Calculated properties

Q: What does r²SCAN give for farringtonite (magnesium phosphate)?
A: The calculated band gap is 5.94 eV.

Q: What does r²SCAN give for Y2CuB4O10 (space group P21/c)?
A: The calculated band gap is 1.39 eV.

Q: What does r²SCAN+rVV10 give for NaAlTe2 (space group I4/mcm)?
A: The calculated band gap is 1.73 eV.

Task: estimate the r²SCAN+U result for Co1 La1 O6 Te1 (space group P312).
Answer: calculated band gap 3.12 eV

Task: estimate the r²SCAN+U+rVV10 result for NiSb2F12 (nickel(II) hexafluoroantimonate) (space group P-1).
Answer: calculated band gap 4.84 eV

Task: estimate the r²SCAN result for As1 Se1 Y1 (space group Pnma).
Answer: calculated band gap 0.00 eV

Q: What does r²SCAN give for S2 Tl1 Yb1 (space group R-3m)?
A: The calculated band gap is 0.06 eV.

Q: What does r²SCAN+U give for CaNiH3BP2O10 (space group C2/c)?
A: The calculated band gap is 5.08 eV.

Task: estimate the r²SCAN result for Sr2InTaO6 (space group P21/c).
Answer: calculated band gap 4.79 eV
Experimentally, it has a band gap of 3.84 eV (powder, diffuse reflectance).

Task: estimate the r²SCAN result for Cu1 Ho1 P2 (space group P4/nmm) (remark: 4f levels left out).
Answer: calculated band gap 0.00 eV

Q: What does r²SCAN+rVV10 give for Ba6 S14 Zn6 Zr1 (space group I4/mcm)?
A: The calculated band gap is 2.06 eV.

Task: estimate the r²SCAN result for Ba1 O6 Rh1 Te1 (space group P312).
Answer: calculated band gap 0.63 eV

Q: What does r²SCAN give for Ca6 Ge1 O8 (space group Fm-3m)?
A: The calculated band gap is 3.24 eV.

Task: estimate the r²SCAN result for H4 Li3 Rh1 (space group Cmcm).
Answer: calculated band gap 0.54 eV

Task: estimate the r²SCAN result for Li8PbO6 (octalithium plumbate) (space group R-3).
Answer: calculated band gap 3.10 eV

Task: estimate the r²SCAN result for ZnAlF5·2H2O (space group Imma).
Answer: calculated band gap 6.13 eV

Q: What does r²SCAN give for Al10 O19 Si2 (space group Pm)?
A: The calculated band gap is 4.68 eV.

Q: What does r²SCAN+rVV10 give for Ag1 B4 F1 O6 (space group C2)?
A: The calculated band gap is 3.91 eV.

Task: estimate the r²SCAN+rVV10 result for ScAlSe3 (space group Ama2).
Answer: calculated band gap 1.82 eV

Task: estimate the r²SCAN+U result for Cr1 F6 W1 (space group R-3).
Answer: calculated band gap 2.36 eV

Task: estimate the r²SCAN+rVV10 result for As2S5 (arsenic pentasulfide) (space group C2/c).
Answer: calculated band gap 1.56 eV
When As2S5 (amorphous) is measured, the optical gap is 2.2 eV (optical absorption edge).

Task: estimate the r²SCAN result for Ca3 Mo1 O6 (space group R-3).
Answer: calculated band gap 2.99 eV

Q: What does r²SCAN+rVV10 give for Ag1 La1 Se2 (space group P2_1/c)?
A: The calculated band gap is 1.34 eV.

Task: estimate the r²SCAN result for Fe1 S4 V2 (space group C2/m).
Answer: calculated band gap 0.00 eV